DFT results

PBEsol run on Mg4AsBr3Cl2 (P-62m, no. 189), Cu replacing Mg (Cu_Mg) (next to 2 As and 3 Br), Cu doping level: 12.5% finished: largest spin moment on one atom = 0.292 μB
r2SCAN run on MnZnO3 (R32, no. 155) finished: largest spin moment on one atom = 2.425 μB
AM05 run on O3-type NaCrS2 (R-3m) finished: largest spin moment on one atom = 3.039 μB [observed: ordered moment = 2.48 μB (for Cr, powder neutron diffraction)]
RPBE run on Hf5Co4Ni (P4/mmm) (remark: doubtful) finished: largest spin moment on one atom = 0.851 μB
RPBE run on Cd3Mn2Te5 (Cm, no. 8) finished: largest spin moment on one atom = 4.258 μB
HSE06 run on Si (C2/m), neutral Si vacancy (site 3 of 4), 48-atom cell finished: largest spin moment on one atom = 0.021 μB
PBEsol run on Cd2Mn3Te5(11-20) (R3m, no. 160), 6.8 Å slab (remark: not the ground state) finished: largest spin moment on one atom = 4.239 μB
r2SCAN run on CuCrS2(11-20) (R3m, no. 160), 3.5 Å slab finished: largest spin moment on one atom = 3.177 μB
r2SCAN+rVV10 run on ordered TiCl1.5Br1.5 (R3, no. 146) finished: largest spin moment on one atom = 0.884 μB
LAK run on TiFeO3 (R3c) finished: largest spin moment on one atom = 3.718 μB [observed: TiFeO3 (ilmenite, R-3): ordered moment = 4 μB (for Fe)]
PBEsol run on CeB6(111) (Pm-3m, no. 221), 4.7 Å slab finished: largest spin moment on one atom = 0.488 μB
revPBE run on Na2MnCl4 (Pbam, no. 55) finished: largest spin moment on one atom = 4.658 μB
LDA run on rutile-type CrO2(001), 5.8 Å slab finished: largest spin moment on one atom = 2.518 μB
PBEsol run on chromite (FeCr2O4) finished: largest spin moment on one atom = 3.014 μB
optB88-vdW run on NiFe(11-20) (P-6m2, no. 187), 4.9 Å slab finished: largest spin moment on one atom = 2.972 μB
r2SCAN run on Li2MnV3O8 (R3, no. 146) finished: largest spin moment on one atom = 4.263 μB
LDA run on MnBi2S4 (R-3m, no. 166), 2D sheet, 2-layer slab finished: largest spin moment on one atom = 4.655 μB
LDA run on H4FeMnO4 (P2/m, no. 10) (remark: not the ground state) finished: largest spin moment on one atom = 4.554 μB
LDA run on CrBr3 (R-3, no. 148), 2D sheet, 2-layer slab finished: largest spin moment on one atom = 2.774 μB
LDA (VWN) run on MnS (R-3m) finished: largest spin moment on one atom = 4.082 μB [observed: MnS (Fm-3m): ordered moment = 4.54 μB (for Mn, at 4.2 K, by neutron diffraction)]
PBE+U run on Cs2NiO2 (I4/mmm), (110) surface, 9.2 Å film finished: largest spin moment on one atom = 1.437 μB
r2SCAN run on ordered AlP0.25As0.75 (Pmm2, no. 25), neutral Al on the P site (Al_P), (001)-oriented, in-plane biaxial strain of -2.4%, supercell size 32 atoms finished: largest spin moment on one atom = 0.008 μB
PBE run on ordered Mg0.5Cd0.5Te (P-4m2, no. 115), Bi replacing Mg (Bi_Mg), 1 of 8 replaced finished: largest spin moment on one atom = 0.396 μB
r2SCAN run on BaSi6N8O (Imm2), neutral Si vacancy (next to 3 N and 1 O), 32-atom cell (remark: doubtful: two programs disagree under PBEsol) finished: largest spin moment on one atom = 0.705 μB